MACE-MPA-0 (machine-learned potential) gives CrTaN2 in P-6m2 a formation energy of -0.68 eV atom⁻¹. DFT-r2SCAN predicts that Al3BN4 in Pm (P = 2 GPa) has a theoretical Eg (direct) of 4.809 eV. GFN1-xTB (tight binding) gives γ-silicon nitride in Fd-3m (P = 6 GPa) a volume of 8.8 Å3/atom. Experiment gives Si3N4 (P63/m) at ambient pressure a volume of 10.39 Å³/atom (200 K, diffraction). PBEsol+D3(BJ) predicts that Na2HCl in R-3m ((10-10)-plane biaxial strain: +0.5%) (remark: without LO-TO splitting) has a highest optical phonon frequency at Γ of 702 cm^-1. DFT-PBE predicts that InBSb2 in P-4m2 (remark: doubtful) has an electronic DOS in a window of about ±0.2 eV centered on the Fermi energy of 0.095 states/eV per atom. DFT (LDA) gives Zn8S7Se in P3m1 ([0001] axis strained uniaxially by +3%) an average transverse strain of -0.705 %. DFT-PBE gives dhcp aluminum an electronic DOS in a window of about ±0.2 eV centered on the Fermi energy of 0.406 states/eV per atom and an average vF of 13.03 10⁵ m/s. DFT-PBE predicts that NbTaLi2O6 in C2 ((001)-plane biaxial strain: -0.75%) has a length of lattice vector a of 5.060 angstrom, a b of 9.650 angstrom, a c of 5.138 angstrom, a mass density of 5.179 g/cm^3, an average nearest-neighbor distance of 1.986 angstrom and a minimum first-shell coordination distance d_min of Ta of 1.967 angstrom.